Simulation summary

compound  space group  measured  theory  remark  net magnetic moment μ [μ_B/atom]
Cr6Ru  Fmmm  -  r2SCAN meta-GGA  -  0.00
MgSnO  Pmma  -  r²SCAN+rVV10  -  0.00
BaMoO$_3$  P4/mmm, No. 123  -  r²SCAN+U  -  0.00
GdHf4Fe5  P4/mmm  -  r2SCAN meta-GGA  the magnetic order is undecided  0.39
Y$_3$VPd$_{12}$  Im$\bar{3}$m, No. 229  -  r2SCAN meta-GGA  -  0.00
monoclinic perovskite BiMnO$_3$  C2/c, No. 15  saturation moment per atom 0.78 μB (monoclinic perovskite, ceramic, 5 K, magnetization)  HSE06 hybrid DFT  -  0.80
Th$_5$Pt$_4$Cd  P4/m, No. 83  -  r2SCAN meta-GGA  -  0.00
Sr$_3$BiO$_5$  P2$_1$/m, No. 11  -  r2SCAN meta-GGA  -  0.00
MgSb$_2$S$_4$  Fd$\bar{3}$m, No. 227  -  r2SCAN meta-GGA  -  0.00
LaGaO$_2$  P2$_1$/m, No. 11  -  r2SCAN meta-GGA  -  0.00
Ag$_4$Se  Cmcm, No. 63  -  r²SCAN+rVV10  -  0.00
NiSi$_2$Sb  P3m1, No. 156  -  r²SCAN+rVV10  -  0.00
Zn$_4$As$_2$Se  P4$_2$/nmc, No. 137  -  r²SCAN+rVV10  -  0.00
PaNiAg$_4$  F$\bar{4}$3m, No. 216  -  r2SCAN meta-GGA  the magnetic order is undecided  0.07
SrO$_2$  Pa$\bar{3}$, No. 205  -  r2SCAN meta-GGA  -  0.00
FeCoPt$_2$  I4/mmm, No. 139  -  r2SCAN meta-GGA  -  1.50
CrHfNSe$_2$  P3, No. 143  -  r²SCAN+rVV10  the magnetic order is undecided  0.60
Zr$_4$TaB$_2$  I4/mcm, No. 140  -  r2SCAN meta-GGA  -  0.00
SrSc$_3$As$_3$  P4/mmm, No. 123  -  r2SCAN meta-GGA  the magnetic order is undecided  0.08
Al3OF7  Pmn21  -  r2SCAN meta-GGA  -  0.00
Ta$_4$Ge  P2$_1$/c, No. 14  -  r2SCAN meta-GGA  -  0.00
Fe$_{12}$ThO$_{20}$  F23, No. 196  -  r2SCAN meta-GGA  -  0.00
Y$_7$B$_3$  P6$_3$mc, No. 186  -  r2SCAN meta-GGA  -  0.20
BaSrIn$_2$Se$_5$  Cmc2$_1$, No. 36  -  r2SCAN meta-GGA  -  0.00